Ag3AuTe2 (I4132): theory against experiment

Band gap. Calculations give 0.52 eV with HSE06 with spin-orbit coupling, 0.23 eV with r2SCAN+rVV10, 1.47 eV with r2SCAN0, 0.00 eV with DFT (PBEsol), 0.31 eV with r2SCAN meta-GGA, 0.30 eV with r2SCAN+D3(BJ), 0.57 eV with TASK, 0.37 eV with G0W0 with spin-orbit coupling, 0.52 eV with HSE06 hybrid DFT and 2.57 eV with M08-SO. Measurements give 0.58 eV (cubic petzite, powder, 300 K, UV-Vis-NIR diffuse reflectance).

Density. Calculations give 9.25 g/cm³ with r2SCAN+rVV10, 8.9 g/cm³ with r2SCAN0 and 8.98 g/cm³ with r2SCAN meta-GGA. Experiment gives 9.214 g/cm³ (petzite, 298 K, X-ray density) and 9.13 g/cm³ (petzite).